First-principles data

[hybrid DFT (HSE06)] lithium thiogallate (LiGaS₂) in Pna2₁: calculated least direct gap = 4.24 eV; vs experimental value: optical gap 4.02 eV (at 80 K, from a Tauc plot of absorption, on a single crystal)